Computed values

crystal, space group, functional, remark, result, measured
CaFeF6, "C2/c, No. 15", r2SCAN+U, the magnetic order is undecided, largest atomic moment 3.31 μB; magnetisation 0.00 T; lead of parallel spins over the best other order 0.0 meV per magnetic atom, -
EuSO4 (europium(II) sulfate), "Cmcm, No. 63", r2SCAN+rVV10, the magnetic order is undecided, largest atomic moment 6.77 μB; magnetisation 0.96 T; lead of parallel spins over the best other order 0.0 meV per magnetic atom, -
Co7Pt, "P-6m2, No. 187", GGA-PBE, -, largest atomic moment 1.77 μB; magnetisation 1.51 T; size of the spin polarisation at Fermi level 67 %; lead of parallel spins over the best other order 97 meV per magnetic atom, -
Cu5Co2O7, "C2/m, No. 12", r2SCAN+U, -, largest atomic moment 2.56 μB; magnetisation 0.00 T; lead of parallel spins over the best other order -97 meV per magnetic atom, -
Ba2MnS3, "Pnma, No. 62", r2SCAN+rVV10, -, largest atomic moment 4.09 μB; magnetisation 0.00 T; lead of parallel spins over the best other order -51 meV per magnetic atom, "ordered moment 3.38 μB (orthorhombic Pnma, single crystal, for Mn, 4 K, single-crystal neutron diffraction)"
Ba2Fe2O5 (dibarium ferrite), "R-3m, No. 166", r2SCAN+U, -, largest atomic moment 3.56 μB; magnetisation 0.00 T; lead of parallel spins over the best other order -258.3 meV per magnetic atom, "BaFeO2.5 (monoclinic vacancy-ordered perovskite, P21/c): ordered moment 4.2 μB (for Fe, 300 K, neutron powder diffraction)"
Fe2(AsO4)Cl, "I41/a, No. 88", r2SCAN+U, -, largest atomic moment 3.45 μB; magnetisation 0.00 T; lead of parallel spins over the best other order -20 meV per magnetic atom, -
orthoferrite YbFeO3, Pnma, r2SCAN+U, the magnetic order is undecided, largest atomic moment 3.94 μB; magnetisation 0.21 T; lead of parallel spins over the best other order -102 meV per magnetic atom, saturation magnetisation 0.014288 T (weak ferromagnetism of canted antiferromagnet)
KCuGaF6, "P4mm, No. 99", r²SCAN, -, largest atomic moment 0.73 μB; magnetisation 0.00 T; lead of parallel spins over the best other order -67 meV per magnetic atom, -
Al3CrO6, R-3, GGA-PBE, -, largest atomic moment 2.28 μB; magnetisation 0.00 T; lead of parallel spins over the best other order -172 meV per magnetic atom, -
Cr5O9Cl6, "Pm, No. 6", r2SCAN+rVV10, -, largest atomic moment 2.33 μB; magnetisation 0.00 T; lead of parallel spins over the best other order -2 meV per magnetic atom, -
CrAs2O7, "P21, No. 4", r2SCAN+U, -, largest atomic moment 1.71 μB; magnetisation 0.17 T; lead of parallel spins over the best other order 2 meV per magnetic atom, -